DFT results

Formula & Space group & Case & Functional & Remark & Cell volume per atom [Å^3/atom] & experiment \\
\hline
Mg6S2Te3Se & #1 & - & HSE06 & - & 28.3 & - \\
SnIn2BaO6 & #146 & - & PBEsol & - & 14.0 & - \\
TaKF6 & #132 & - & PBEsol & - & 17.1 & - \\
Ga5B3As8 & R3m & - & PET-MAD-S 1.6 (machine-learned potential) & - & 19.2 & - \\
Zn3PbS4 & #215 & - & MS2 & - & 23.0 & - \\
Hf2ZrSe2Te4 & P3m1 & -1.6% uniaxial strain along [11-20] & r²SCAN+D3(BJ) & - & 28.7 & - \\
Al2GaFe3 & #123 & (001) biaxial strain, ε = -1.2% & r2SCAN & doubtful: it relaxed to a cell whose proportions differ from the given one's by over 8% & 12.1 & - \\
TaSnS3Se & P3m1 & - & SCAN+rVV10 & - & 21.7 & - \\
WTa5 & #164 & at 4 GPa & EAM (force field) & - & 17.3 & - \\
BiBaO2I & #63 & - & HSE06 & - & 25.6 & volume 24.69 Å³/atom (diffraction) \\
PbSn2Pt3 & #155 & - & PET-OMat-S (machine-learned potential) & - & 21.6 & - \\
IrCuSiS4 & #74 & - & SOGGA & - & 16.1 & - \\